FeNiO6Sr2 in Fm-3m by r2SCAN meta-GGA → largest atomic moment 2.83 μB, magnetisation 0.47 T, size of the spin polarisation at Fermi level 47 %, lead of parallel spins over the best other order 54 meV per magnetic atom [measured: SrFe0.5Ni0.5O3 (alloy, Pm-3m): saturation moment per atom 0.36 μB (5 K, SQUID magnetometry)]
B4Fe4Pr in P4_2/n by DFT (PBE) (remark: 4f moments left out) → largest atomic moment 0.17 μB, magnetisation 0.08 T, size of the spin polarisation at Fermi level 56 %, lead of parallel spins over the best other order 1 meV per magnetic atom
Ba2Ca3Fe2H13 in R3m by r2SCAN meta-GGA → largest atomic moment 0.08 μB, magnetisation 0.04 T, size of the spin polarisation at Fermi level 11 %, lead of parallel spins over the best other order 239 meV per magnetic atom
Co8FeMn3Si4 in Pm-3m by r2SCAN meta-GGA → largest atomic moment 3.15 μB, magnetisation 1.40 T, size of the spin polarisation at Fermi level 100 %, lead of parallel spins over the best other order 116 meV per magnetic atom
Mn2OS in Pmc21 by DFT (PBE) → largest atomic moment 3.55 μB, magnetisation 0.00 T, lead of parallel spins over the best other order -389 meV per magnetic atom
Fe2NaO4 in P-1 by r2SCAN meta-GGA → largest atomic moment 3.85 μB, magnetisation 0.00 T, lead of parallel spins over the best other order -128 meV per magnetic atom
BaPbMnO4 in I4mm by r2SCAN meta-GGA → largest atomic moment 2.41 μB, magnetisation 0.00 T, lead of parallel spins over the best other order -24 meV per magnetic atom
inverse Heusler AlMnTi2 by DFT (PBE) → largest atomic moment 2.52 μB, magnetisation 0.00 T, size of the spin polarisation at Fermi level 97 %
AgF6KZn in R-3m by r2SCAN meta-GGA → largest atomic moment 0.86 μB, magnetisation 0.00 T, lead of parallel spins over the best other order -87 meV per magnetic atom
Co9Cu2Ni6Y2 in C2/m by r2SCAN meta-GGA → largest atomic moment 1.92 μB, magnetisation 0.88 T, size of the spin polarisation at Fermi level 59 %, lead of parallel spins over the best other order 344 meV per magnetic atom
F6MnRe in C2/m by r²SCAN+U → largest atomic moment 4.26 μB, magnetisation 0.19 T
Rb4Cr3Cl10 in P-1 by r²SCAN+U+rVV10 (remark: the magnetic order is undecided) → largest atomic moment 3.45 μB, magnetisation 0.10 T, lead of parallel spins over the best other order -2 meV per magnetic atom
Co4Fe3Ti in Im-3m by r2SCAN meta-GGA → largest atomic moment 3.08 μB, magnetisation 1.81 T, size of the spin polarisation at Fermi level 63 %
CoMnO2 in Pna2_1 by r²SCAN+U → largest atomic moment 4.01 μB, magnetisation 0.46 T, lead of parallel spins over the best other order -111.1 meV per magnetic atom
Cd2FeOCl5 in C2/m by r²SCAN+U → largest atomic moment 3.57 μB, magnetisation 0.00 T, lead of parallel spins over the best other order -291 meV per magnetic atom
T′-Sm2CuO4 in I4/mmm by r2SCAN meta-GGA (remark: 4f moments left out) → largest atomic moment 0.48 μB, magnetisation 0.00 T, lead of parallel spins over the best other order -47 meV per magnetic atom [measured: ordered moment 0.37 μB (layered cuprate, for Sm)]